Crystal & Space group & Method & Remark & Net moment [μB/atom] & lab value \\
\hline
Ti2NbBi & P4/mmm, No. 123 & GGA-PBEsol & - & 0.00 & - \\
Ni6AlSi & Fm-3m, No. 225 & r²SCAN & - & 0.15 & - \\
SrPd2Zn9 & I41/amd, No. 141 & r²SCAN & - & 0.00 & - \\
TiS5 & Cmcm, No. 63 & r2SCAN+rVV10 & - & 0.00 & - \\
PrY3In4(AsO4)8 & I-42m, No. 121 & B3LYP & 4f moments left out & 0.00 & - \\
Bi7Ge8TaTe20 & Cm & r2SCAN+rVV10 & - & 0.06 & - \\
Ba2TiO4 & I4/mmm, No. 139 & r2SCAN+rVV10 & - & 0.00 & - \\
BaZn(BO3)F & P-6, No. 174 & r²SCAN & - & 0.00 & - \\
MgAl2Se4 & R-3m & r2SCAN+rVV10 & - & 0.00 & - \\
NaTbSe4 & P4/nbm, No. 125 & r²SCAN & 4f moments left out & 0.00 & - \\
YIn(PO4)2 & I-4m2, No. 119 & r2SCAN+rVV10 & - & 0.00 & - \\
MoIn31P32 & Cmm2, No. 35 & r2SCAN+rVV10 & - & 0.05 & - \\
NbTe3 & Cmcm, No. 63 & r²SCAN & - & 0.00 & - \\
SrScF5 & C2/c & r²SCAN & - & 0.00 & - \\
Ni5ZrO4(BO3)2 & Pmc21, No. 26 & r2SCAN+U+rVV10 & the magnetic order is undecided & 0.11 & - \\
Pa2CCl2 & R-3m, No. 166 & r2SCAN+D4 & - & 0.00 & - \\
Nb7Fe6 & R-3m, No. 166 & r2SCAN+rVV10 & - & 0.00 & - \\
CeMnSi2 & Cmcm, No. 63 & r²SCAN & - & 0.00 & net moment = 0.5 μB/atom (extrapolated to infinite field, at 4.2 K, by magnetic measurements, on a polycrystal) \\
Hf15PbGe16 & Cm, No. 8 & r²SCAN & - & 0.00 & - \\
CsAuGeSe3 & C2/m, No. 12 & HSEsol & - & 0.00 & - \\
Ag2MgGeSe4 & Pc, No. 7 & r2SCAN+rVV10 & - & 0.00 & - \\
Y7Sc24NbO48 & R-3, No. 148 & r²SCAN & the magnetic order is undecided & 0.03 & - \\
YSc3O6 & Ia-3, No. 206 & SCAN & - & 0.00 & - \\
6H-perovskite Ba3InRu2O9 & - & r²SCAN & - & 0.00 & - \\